First-principles data

Formula & Space group & Case & Functional & Remark & Result & lab value \\
\hline
CoPtZnO₄ & Imma & - & DFT-PBEsol & doubtful & spin polarization near the Fermi level -54.11 % & - \\
Fe3CoPd2Ni6 & P4mm & - & HSEsol & - & calculated electronic band gap 0.00 eV & - \\
N & P6₃/mmc & - & r2SCAN+D3(BJ) & - & calculated minimum direct band gap 7.472 eV & N2 (Pa-3): optical gap 8.5 eV (film, 6 K, VUV absorption) \\
C₈H₂₄In₂N₂ & P2₁/c & lattice parameters set to C₈H₂₄Al₂N₂ values & HSE06+D3 & - & average distance from each atom to its closest neighbor 1.217 Å; mean bond length between the In site and its 2 nearest neighbours 1.716 Å & - \\
HfVMo2N2 & Amm2 & on the lattice of TiVMo2N2 & HISS & - & calculated electronic band gap 0.00 eV & - \\
K₅H₄Cl & R-3m & - & PET-MAD-S 1.6 (machine-learned potential) & - & E_form -0.67 eV atom⁻¹ & - \\
Au₃Cu₂ & P-3m1 & uniaxially strained by +3.6% along [11-20] & DFT (r2SCAN) & - & electronic DOS in a window of about ±0.2 eV centered on the Fermi energy 0.284 states/eV per atom; uniaxial normal stress (compression negative) -0.002 GPa & - \\
KLaTi₂O₆ & P4/mmm & - & DFT-PBEsol & - & Hill-averaged shear modulus GH 107.1 GPa; Hill-averaged Young's modulus 270.5 GPa; C11 335.2 GPa; C12 97.21 GPa; C13 124.0 GPa & - \\
ErIrSi₃ & I4mm & - & DFT-PBEsol & - & electronic DOS in a window of about ±0.2 eV centered on the Fermi energy 1.609 states/eV per atom; spin polarization near the Fermi level -84.66 %; largest local spin magnetic moment μ_spin 2.471 Bohr magnetons & - \\
WNb₁₀ & C2/m & - & PET-OMat-S (machine-learned potential) & - & E_form 0.00 eV atom⁻¹ & - \\
VPt₃ & P6₃/mmc & spin polarization neglected & TASK & - & electronic DOS in a window of about ±0.2 eV centered on the Fermi energy 1.129 states/eV per atom & - \\
Li₂GaMnSe₄ & P2/m & lattice parameters set to Li₂ScMnSe₄ values & DFT-PBEsol & - & magnetic moment per atom 0.45 μB/atom & - \\
ZrHfCrC & P-6m2 & - & DFT-PBEsol & - & E_form -0.13 eV atom⁻¹ & - \\
Ta₃W₂Mo & Cmmm & - & DFT (r2SCAN) & - & E_form -0.13 eV atom⁻¹ & - \\
ZrNb & Pmm2 & - & BEEF-vdW & - & average volume per atom 20.5 Å³ per atom & - \\
C4H10S & P1 & - & HSE06+D3(BJ) & doubtful & mh* (harmonic average over directions) 4.493 m₀ & - \\